DFT results

Hf₂GaN in R3m, no. 160 | MACE-MPA-0 (machine-learned potential) | energy of formation -1.13 eV per atom
Li₅PS in P4/mmm, no. 123 | vdW-DF-cx | lowest optical phonon at the zone centre (negative if imaginary) 179.2 cm⁻¹
Li₂CdI₄ in Cmmm, no. 65 | PET-OMAD-S+D3(BJ) (machine-learned potential) | volume 27.5 Å³ per atom
BaCu2Se2 in P-3m1 | DFT-LDA | volume 21.2 Å³ per atom [lab value: BaCu2Se2 (Pnma): volume 21.75 Å³/atom (diffraction)]
WPd₃ in P6₃/mmc, no. 194 | DFT-LDA | density of states within about 0.2 eV of the Fermi level 0.753 states/eV per atom
Ca₄Ag₃AuAs₄ in Imm2, no. 44 | SevenNet-l3i5 (machine-learned potential) | volume 22.9 Å³ per atom
Ge₃Sn₃C₂ in Cm, no. 8 | r2SCAN meta-GGA | energy of formation 0.58 eV per atom
MgTiAu₂Si₂ in P6̄m2, no. 187 | MACE-MPA-0 (machine-learned potential) | energy of formation -0.41 eV per atom
Hf₄AlP in I422, no. 97 | r2SCAN+D3(BJ) | energy of formation -0.78 eV per atom
Y₂C₃N₆ in C2/m, no. 12, biaxial ε∥ = -2.4%, (001) plane | DFT (PBEsol) | energy relative to the unstrained cell 7.919 meV/atom | mean in-plane stress, positive in tension -4.408 GPa
magnesium germanium nitride in R3m, no. 160 | DFT (PBEsol) (remark: without LO-TO splitting) | top optical phonon 822 cm⁻¹
barium oxide in P6₃/mmc, no. 194, initialized in the wurtzite phase | DFT (PBEsol) | lowest optical phonon at the zone centre (negative if imaginary) 75.88 cm⁻¹ | mean lattice thermal conductivity at 300 K 5.195 W/(m K) | lattice thermal conductivity across the c axis at 300 K 4.495 W/(m K) | lattice thermal conductivity along the c axis at 300 K 6.596 W/(m K) | mean lattice thermal conductivity at 300 K with a single isotope of each element 5.206 W/(m K) [lab value: BaO (Fm-3m): thermal conductivity 3 W/(m K) (ceramic, 298 K), thermal conductivity 3 W/(m K) (300 K, experimental value quoted from Landolt-Börnstein), thermal conductivity 2.3 W/(m K) (300 K)]
SnSe2 in P21 | HISS | theoretical smallest direct gap 2.326 eV [lab value: SnSe2 (P-3m1): smallest direct gap 1.62 eV (optical measurement)]
delafossite YCuO₂ in R3̄m, no. 166 | DFT (PBEsol) | theoretical band gap 2.59 eV [lab value: YCuO2 (phase not stated): optical gap 3.5 eV]
TaNbC₂ in Pmmn, no. 59 | r2SCAN meta-GGA | density of states within about 0.2 eV of the Fermi level 0.316 states/eV per atom | shear modulus (Hill average) 236.8 GPa | Young's modulus (Hill average) 571.3 GPa | Poisson's ratio (Hill average) 0.206 | longitudinal speed of sound in a polycrystal 7.613 km/s | transverse speed of sound in a polycrystal 4.632 km/s
Ru₂IrNi₂Al₅ in P4mm, no. 99, +1.5% [100] uniaxial strain | rVV10 | density of states within about 0.2 eV of the Fermi level 0.423 states/eV per atom
Mg₅S₄Te in I4̄m2, no. 119, biaxial ε∥ = +2%, (001) plane | r2SCAN meta-GGA | static permittivity 6.8
Cs₂Al₂Sb₂S in C2/m, no. 12 | DFT (PBEsol) | transverse speed of sound in a polycrystal 1.870 km/s | elastic Debye temperature 192.3 K
barium hexafluoroplumbate in R3̄m, no. 166 | TM | volume 15.6 Å³ per atom [lab value: volume 15.08 Å³/atom (diffraction)]
NaIBr₂ in P6₃/mmc, no. 194 | vdW-DF3-opt1 | volume 35.4 Å³ per atom
Na₃TiF₇ in R3m, no. 160 | r2SCAN meta-GGA | static permittivity 9.3
Li2YBiTe4 in P2/m | rev-vdW-DF2 (remark: doubtful) | mean electron mass 0.24 electron masses
CoIrGe₂ in Pmn2₁, no. 31, +1% [010] uniaxial strain | PET-MAD-S 1.6 (machine-learned potential) | lowest optical phonon at the zone centre (negative if imaginary) 89.52 cm⁻¹
Co₂AgGa₂ in P3̄m1, no. 164 | HSE06 hybrid DFT (remark: doubtful) | volume 16.5 Å³ per atom